ZrCuSiAs-type LaMnAsO: theory against experiment

### Band gap
| source | value | notes |
|---|---|---|
| r²SCAN | 1.02 eV | calculated |
| r2SCAN+rVV10 | 1.00 eV | calculated |
| GW (G0W0 from r2SCAN) | 1.53 eV | calculated |
| HSE06 | 1.74 eV | calculated |
| r2SCANh | 1.75 eV | calculated |
| experiment | 1.07 eV | tetragonal, ceramic, DC resistivity |

### Electronic dielectric constant
| source | value | notes |
|---|---|---|
| HSE06 | 7.8 | calculated |
| r2SCAN shifted to the HSE06 gap | 8.38 | calculated |
| r2SCAN and HSE06 | 7.8 | calculated |
| experiment | 8 | tetragonal, ceramic, 294 K, spectroscopic ellipsometry |